First-principles data

compound & space group & case & functional & remark & ionization potential [eV] & observed \\
\hline
FeNiGeSi & P21 & (100) surface, 4.5 Å film & PBE & doubtful & 4.72 & - \\
LaYO$_{3}$ (lanthanum yttrium oxide) & P3m1, trigonal & (11$\bar{2}$0)-oriented surface, 7.6 Å film & PBE & - & 4.18 & - \\
Bi$_{2}$O$_{2}$Se(100) & I4/mmm, tetragonal & 3.9 Å film & PBE & - & 4.97 & Bi2O2Se (I4/mmm): ionisation energy = 5.1 eV (n-type, valence band level) \\
LiI (lithium iodide) & Fm$\bar{3}$m, cubic & (110)-oriented surface, 4.3 Å film & PBEsol+D3 & - & 5.67 & LiI (Fm-3m): ionisation energy = 7.3 eV (photoemission threshold) \\
BaCdSbF(100) & P4/nmm, tetragonal & 4.6 Å film & HSE06@PBE & - & 4.01 & - \\
HgSnNP(11$\bar{2}$0) & P3m1, trigonal & 3.9 Å film & PBE & - & 5.13 & - \\
Al5P4As & I-4 & (100) surface, 4.4 Å film & HSE06@PBE & - & 5.53 & - \\
cubic ZnTe(110) & - & 13.1 Å film & PBE0@PBE & - & 6.09 & ionisation energy = 5.76 eV ((110) face) \\
HfTiO$_{4}$ (hafnium titanium oxide) & P2$_{1}$/m, monoclinic & (010)-oriented surface, 7.3 Å film & HSEsol & - & 8.53 & - \\
zinc-blende GaAs(110) & F$\bar{4}$3m, cubic & 4.0 Å film & LDA & - & 5.43 & ionisation energy = 5.4 eV (single crystal, (110) face, cleaved surface, photoelectric yield spectra) \\
GeSc2SeTe3 & Imm2 & (100) surface, 8.6 Å film & r2SCAN & - & 4.65 & - \\
ZrSnS4 & P2/m & sheet, 2 layers & optB86b-vdW & - & 6.67 & - \\